DFT results

When hexagonal AuYGe (space group P6₃mc, No. 186) is calculated with DFT-LDA, the formation energy is -0.9 eV/atom.
We ran optB88-vdW on mcconnellite (cuprous chromite) and found that its spin moment of Cr is 2.33 μB. Measurements on CuCrO2 (R-3m) find an ordered moment of 2.8 μB (single crystal, for Cr, 5 K, neutron diffraction).
We ran SCAN on Li2CdGeS4 (space group Pmn21) and found that its lattice constant a is 7.755 Å, its lattice constant b is 6.833 Å and its lattice constant c is 6.394 Å. Experimentally, it has a = 7.737, b = 6.85, c = 6.369 Å (single crystal, 295 K, single-crystal X-ray diffraction, on the paper's own axes).
When Ti2InC (space group P63/mmc) is calculated with optB88-vdW, the isotropic shear modulus is 96.7 GPa, the isotropic Young's modulus is 233 GPa, the isotropic Poisson's ratio is 0.203, the elastic constant C11 is 283 GPa, the elastic constant C12 is 68.7 GPa and the elastic constant C13 is 57.0 GPa.
We ran DFT-LDA on alpha-NbO2 (space group I41/a) and found that its electronic permittivity is 15.6. In the lab, NbO2 (I41/a) shows an electronic permittivity of 7.2 (low-temperature phase (distorted rutile), in the basal plane, 298 K, IR reflectance oscillator fit).
We ran PBEsol, at 300 K with vibrations, on the crystal relaxed again in that on monoclinic calcium titanium silicate (space group C2/c, No. 15) and found that its volume is 12 Å³/atom. In the lab, CaTiSiO5 (C2/c) shows a volume of 11.43 Å³/atom (diffraction).
We ran HSE06, corrected for spin-orbit coupling on hexagonal Ta₃Ba₄LiO₁₂ (space group P6₃mc, No. 186) and found that its formation energy is -3.1 eV/atom.
When defect chalcopyrite mercury gallium selenide (space group I4̄, No. 82) is calculated with r2SCAN0, the calculated least direct gap is 2.79 eV. Experiment gives it a smallest direct gap of 1.95 eV (thiogallate, 300 K, optical).
We ran B3LYP on monoclinic Cu₃Ba₂NaS₅ (space group C2/m, No. 12) and found that its volume is 23 Å³/atom. In experiments on it, the volume is 21.12 Å³/atom (150 K, diffraction).
We ran rev-vdW-DF2 on C15 NbCo2 (space group Fd-3m) and found that its magnetic moment is 0.0 μB/atom.
We ran B3LYP on orthorhombic Sn₂ZnNa₂S₆ (space group Fdd2, No. 43) and found that its calculated least direct gap is 2.99 eV. Measurements on it find a band gap of 2.71 eV (orthorhombic).
We ran revTPSS on body-centered cubic molybdenum and found that its lattice constant a is 3.138 Å. Measurements on it find a = 3.147 Å (powder, 298 K, X-ray diffraction).
When orthorhombic cesium tetrachloromercurate (space group Pnma, No. 62) is calculated with r2SCAN meta-GGA, the bulk modulus is 10 GPa.
We ran HSE06+D3 on rhombohedral manganese bismuth telluride (space group R3̄m, No. 166) (remark: D3 may have made this false) and found that its bulk modulus is 46 GPa.
We ran PBE+U on CoCO3 (space group R-3c) and found that its volume is 10 Å³/atom. When it is measured, the volume is 9.37 Å³/atom (diffraction).
We ran RPBE on rock-salt hafnium nitride (space group Fm3̄m, No. 225) and found that its bulk modulus is 251 GPa. When it is measured, the bulk modulus is 306 GPa (rock salt, from single-crystal elastic constants).